First-principles data

Calculations on BeInAlTe4 (I-4) with HSE06 yield a calculated smallest direct gap of 1.92 eV. With HSE06, we obtain for monoclinic Ge3Se2Br2 (C2/c) a calculated smallest direct gap of 1.64 eV. With HSE06, we obtain for chalcopyrite zinc tin arsenide a calculated smallest direct gap of 0.67 eV, a calculated band gap including spin-orbit coupling of 0.56 eV, a mass density of 5.43 g/cc and a signed distance to the hull of all other phases (positive above) of -83 meV/atom. In experiments on it, the band gap is 0.7 eV, the band gap is 0.59 eV (single crystal) and the density is 5.53 g/cm³ (298 K, pycnometry). With HSE06, we obtain for trigonal Mn3As2 (P-3m1) a calculated smallest direct gap of 1.61 eV. With HSE06+D3, we obtain for orthorhombic Ga(NH2)F2 (Amm2) a calculated smallest direct gap of 6.44 eV, a mass density of 3.52 g/cc and a signed distance to the hull of all other phases (positive above) of 25 meV/atom. Calculations on Cu2ZnBr4 (P-42m) with HSE06 yield a calculated smallest direct gap of 2.79 eV. Calculations on trigonal Cd3SCl4 (P3m1) with HSE06 yield a calculated smallest direct gap of 2.96 eV. With HSE06, we obtain for orthorhombic KSrP (Pnma) a calculated smallest direct gap of 2.28 eV. With HSE06, we obtain for monoclinic Rb2Zn3Te2Se2 (C2) a calculated smallest direct gap of 2.10 eV, a mass density of 4.75 g/cc and a signed distance to the hull of all other phases (positive above) of 43 meV/atom. With HSE06, we obtain for monoclinic aluminum niobate (C2/m) a calculated smallest direct gap of 5.35 eV. Calculations on monoclinic ScIn3Cl6 (P21/c) with HSE06 yield a calculated smallest direct gap of 3.25 eV. With HSE06, we obtain for cubic Cs2AgScF6 (Fm-3m) a calculated smallest direct gap of 5.97 eV. Calculations on B3 beryllium selenide with HSE06 yield a calculated smallest direct gap of 5.37 eV. When it is measured, the smallest direct gap is 5.5 eV (zincblende, direct gap at zone centre). With HSE06, we obtain for matlockite-type strontium fluorobromide (P4/nmm) a calculated smallest direct gap of 6.47 eV. With HSE06, we obtain for orthorhombic Sr(HF)2(HF2)F (Cmce) a calculated smallest direct gap of 9.60 eV. Calculations on MgZn2O3 (P-3m1) with HSE06 yield a calculated smallest direct gap of 3.74 eV, a mass density of 5.86 g/cc and a signed distance to the hull of all other phases (positive above) of 87 meV/atom. Measurements on MgZn2O3 (alloy, P63mc) find a band gap of 3.99 eV (film, optical transmission).